Calculated properties

crystal	space group	system	theory	remark	result	expt.
Cd2HgZnS4	Cm	-	r2SCAN meta-GGA	-	theoretical band gap E_g 1.14 eV	-
ordered InAs0.4Sb0.6	R3m, rhombohedral	-	DFT (PBEsol)	-	frequency of the lowest Γ-point optical mode (negative values denote imaginary frequencies) 25.22 cm-1	-
Sr4ZnAl	P4/mmm	-	WC	doubtful	electronic density of states near the Fermi level (within about 0.2 eV) 0.788 states/eV per atom	-
InAlZnO4	Imma, orthorhombic	-	r2SCAN meta-GGA	-	average distance d_avg from In to the 6 nearest atoms 2.137 Å	-
CuNi	Pm-3m, cubic	-	EAM (force field)	-	mean atomic volume 12.1 Å^3/atom	-
Li3Sb (lithium antimonide)	Pm-3n, cubic	-	PET-OMAD-S+D3(BJ) (machine-learned potential)	-	mean atomic volume 15.9 Å^3/atom	Li3Sb (Fm-3m): volume = 17.64 Å³/atom (diffraction)
Al4CuAg3	P4/mmm, tetragonal	-	r2SCAN meta-GGA	-	electronic density of states near the Fermi level (within about 0.2 eV) 0.333 states/eV per atom	-
Co4CuFeSc2C2	I4/mmm, tetragonal	-	AM05	-	electronic density of states near the Fermi level (within about 0.2 eV) 0.590 states/eV per atom	-
VHfO4	I4_1md, tetragonal	-	DFT (PBEsol)	-	E_form -2.90 eV per atom	-
alpha-quartz germanium dioxide	P3_221, trigonal	-	M06	-	theoretical direct band gap 5.887 eV	band gap = 6.6 eV (hexagonal, quartz type)
ScRh2Ag	P4/mmm	-	HSE06 hybrid DFT	-	single-crystal elastic constant C13 138.8 GPa; single-crystal elastic constant C33 215.1 GPa; single-crystal elastic constant C44 89.73 GPa; polycrystalline Poisson's ratio ν (Hill average) 0.323; isotropic aggregate V_P 5.082 km s⁻¹; aggregate shear-wave velocity V_S 2.599 km s⁻¹	-
Ti5Co	P4/mmm	-	r²SCAN+rVV10	-	E_form -0.10 eV per atom	-
CaGeF6	R-3m, rhombohedral	-	DFT (PBEsol)	-	conduction-band effective mass 0.57 m_e	-
AlIn4PAs4	Imm2, orthorhombic	+1% uniaxial strain along [100]	r2SCAN meta-GGA	-	mean atomic volume 26.8 Å^3/atom	-
ScInW2N6	Pm	-1% biaxial strain in the (100) plane	HSE06 hybrid DFT	-	frequency of the lowest Γ-point optical mode (negative values denote imaginary frequencies) 58.52 cm-1	-
PbIn2HgBr4	C2/m, monoclinic	-	HSE06 hybrid DFT	-	theoretical band gap E_g 1.92 eV	-